Computed values

At the r²SCAN level, rhombohedral NiCoGe4 in R-3m, no. 166 shows a density of 7.612 g/cm³, a mean distance to the nearest neighbour of 2.419 Å, a lattice constant a of 3.977 Å, a lattice constant c of 19.50 Å and a mean distance from the Co site to its 8 nearest neighbours of 2.421 Å.

At the PET-OMAD-S (machine-learned potential) level, trigonal GaCaGeH in P3m1, no. 156 (+2% (0001) biaxial strain) shows a volume of 17.3 Å³/atom. In experiments on unstrained GaCaGeH (P3m1), the volume is 17.90 Å³/atom (diffraction).

According to MS2, monoclinic VMnP2Br2 in Pm, no. 6 has a density of states within about 0.2 eV of the Fermi level of 0.392 states/eV per atom, a spin polarisation near the Fermi level of -49.03 % and a largest spin moment on one atom of 2.007 μB.

According to PBEsol, trigonal Zn2CdMg3O6 in P3m1, no. 156 (under 5 GPa pressure) has a lattice constant a of 3.013 Å, a lattice constant c of 14.89 Å, a density of 5.842 g/cm³, a mean distance to the nearest neighbour of 2.115 Å, a shortest distance from Cd to its first shell of neighbours of 2.295 Å and a longest distance from Cd to its first shell of neighbours of 2.299 Å.

According to PBEsol, orthorhombic MoWAl in Imm2, no. 44 has a density of states within about 0.2 eV of the Fermi level of 0.650 states/eV per atom and a mean Fermi velocity of 4.791 10⁵ m/s.

According to r²SCAN, cubic NbNaO3 (remark: doubtful) has a mean electron effective mass of 0.42 m_e.

At the r²SCAN level, orthorhombic NiPtSi2 in Pmn21, no. 31 shows a density of states within about 0.2 eV of the Fermi level of 0.244 states/eV per atom.

At the PBE level, monoclinic ordered Sc0.6In0.2Al0.2N in Cm, no. 8 (lattice parameters set to Sc3GaAlN5 values) shows a hole mass (harmonic mean over directions) of 0.624 m_e.

According to HSE06, monoclinic Ga2ScYO6 in P21/c, no. 14 has a theoretical smallest direct gap of 3.974 eV.

At the PBE level, trigonal Ga3PAsSb in P3m1, no. 156 shows a density of states within about 0.2 eV of the Fermi level of 0.021 states/eV per atom.

According to PBE+D4, a two-dimensional (2D) nanosheet of ordered BiSbSe0.5TeS1.5 has a theoretical band gap of 0.44 eV.

According to PET-OMAD-S (machine-learned potential), Ga3InSb4 in P-43m has a Vickers hardness (empirical estimate) of 3.752 GPa, a longitudinal speed of sound in a polycrystal of 3.794 km/s, a transverse speed of sound in a polycrystal of 2.104 km/s and an elastic Debye temperature of 224.6 K.

At the PET-OMAD-S (machine-learned potential) level, Ti4B3C in Pm (remark: without LO-TO splitting) shows a highest zone-center phonon frequency of 791 cm-1.

According to PET-OMAD-S (machine-learned potential), clinocervantite (SbO2) has a volume of 12.8 Å³/atom. In experiments on it, the volume is 12.66 Å³/atom (diffraction).

At the GFN1-xTB (tight binding) level, SnGe7 in P3m1 (+3% biaxial strain in the (0001) plane) shows an energy relative to the unstrained cell of 15.44 meV/atom and a mean in-plane stress, positive in tension of 3.188 GPa.

According to PET-OMAD-S (machine-learned potential), orthorhombic SnSi2CGe2 in Imm2, no. 44 (+1.2% (010) biaxial strain) has an energy relative to the unstrained cell of 3.010 meV/atom and a mean in-plane stress, positive in tension of 2.150 GPa.